First-principles data

| formula | space group | system | theory | remark | result | experiment |
|---|---|---|---|---|---|---|
| scandium gallium nitride (Sc5Ga3N8) | Cmmm | - | DFT (r2SCAN) | - | ΔEf -1.40 eV atom⁻¹ | - |
| platinum zinc phosphide (Pt5ZnP) | P4/mmm | - | revTPSS | - | average DOS within approximately ±0.2 eV of the Fermi level 0.445 states/eV per atom | - |
| VAu2 | Immm | - | DFT (PBEsol) | not the ground state | average DOS within approximately ±0.2 eV of the Fermi level 1.090 states/eV per atom; ⟨vF⟩ 2.232 10⁵ m/s; spin polarization P close to the Fermi level 70.08 %; VRH shear modulus G 48.90 GPa; Young's modulus (Voigt–Reuss–Hill average) 134.0 GPa; largest atomic spin magnetic moment 1.552 μB | - |
| rutile titanium dioxide | - | - | vdW-DF-C09 | - | atomic volume 10.4 A^3/atom | volume = 10.40 Å³/atom (diffraction) |
| cesium zinc silicide (Cs2ZnSi) | Cmcm | - | PET-MAD-S 1.6 (machine-learned potential) | - | ΔEf -0.08 eV atom⁻¹ | - |
| Ti5Mg2 | C2/m | +2.25% uniaxial strain along [010] | rSCAN | - | average DOS within approximately ±0.2 eV of the Fermi level 1.256 states/eV per atom | - |
| copper gallium aluminum selenide (Cu2GaAlSe4) | Aem2 | - | rev-vdW-DF2 | doubtful: it includes the strain energy of another functional's geometry | ΔEf -0.51 eV atom⁻¹ | - |
| intermetallic TiPt8 | I4/mmm | -1% uniaxial deformation along [110] | DFT (r2SCAN) | - | average DOS within approximately ±0.2 eV of the Fermi level 0.890 states/eV per atom; strain energy Es 0.867 meV atom⁻¹; uniaxial tensile stress (negative in compression) -1.832 GPa | - |
| PbSn4HgSe6 | P2/m | +1% biaxial strain in the (010) plane | DFT (r2SCAN) | - | first-shell Pb bond distance (max.) 3.091 angstrom; εzz (z normal to the (010) plane) -0.953 % | - |
| intermetallic ZrRuCoGa | F-43m | - | DFT (PBEsol) | - | average DOS within approximately ±0.2 eV of the Fermi level 0.148 states/eV per atom; VRH shear modulus G 90.36 GPa; Young's modulus (Voigt–Reuss–Hill average) 235.8 GPa; elastic modulus C11 317.5 GPa; elastic modulus C12 143.6 GPa; elastic modulus C44 92.69 GPa | - |
| potassium cadmium titanium oxide (K2CdTiO4) | I-4 | under +1.12% shear between [001] and [110] | mBEEF | - | calculated bandgap energy 3.75 eV | - |
| SeTe7W4 | P3m1 | - | rev-vdW-DF2 | - | calculated minimum direct energy gap 0.664 eV | - |
| Co4Fe4Ga4NbTa3 | P-43m | (111)-plane biaxial strain: -3% | DFT (PBEsol) | - | atomic volume 12.2 A^3/atom | - |
| In4SSe | R-3m | P = 4 GPa | r2SCAN+SOC | - | average DOS within approximately ±0.4 eV of the Fermi level 0.330 states/eV per atom | - |
| tantalum antimonide (Ta8Sb) | I4/mmm | - | DFT (PBEsol) | - | average DOS within approximately ±0.2 eV of the Fermi level 0.977 states/eV per atom | - |
| intermetallic Au2NiSn | P4/mmm | - | MACE-MPA-0 (machine-learned potential) | - | atomic volume 18.0 A^3/atom | - |